Hf2ZrNbN4 (Cmmm), -1.5% uniaxial strain along [001] / DFT (PBEsol) / calculated electronic band gap 0.00 eV
MgZnO2 (R-3m), -1% uniaxial strain along [0001] / PBEsol+D3 / calculated electronic band gap 2.48 eV; vs measured: MgZnO2 (alloy, P63mc): band gap 4.5 eV (film)
ilmenite-type MnSnO3 (R-3, rhombohedral), biaxial ε∥ = -1.5%, (0001) plane / DFT (PBE) (remark: doubtful: the gap is so narrow that the bands may be crossed or inverted) / calculated electronic band gap 0.13 eV
Au2CuIn (P4/mmm, tetragonal), biaxial ε∥ = +3%, (001) plane / MS2 / calculated electronic band gap 0.00 eV
Pb2HfTiO6 (P4mm, tetragonal), biaxial ε∥ = -1%, (001) plane / DFT (PBE) / calculated electronic band gap 2.39 eV
B20 FeSi, P = 16 GPa / DFT-LDA (remark: doubtful: the gap is so narrow that the bands may be crossed or inverted) / calculated electronic band gap 0.11 eV; vs measured: FeSi (B20, P213) at ambient pressure: band gap 0.06 eV (approximate value)
PbAsO3 (Fm-3m, cubic), P = 8 GPa / HSE06@PBE / calculated electronic band gap 1.18 eV
Ge9Si (I-4m2, tetragonal) / PBE+D3 / calculated electronic band gap 0.00 eV